How well do first-principles methods describe C10H5Ag2N3O4 (Cc)?

### Volume
| source | value | notes |
|---|---|---|
| r²SCAN+rVV10 | 10.65 Å³/atom | calculated |
| expt. | 11.31 Å³/atom | 298 K, diffraction |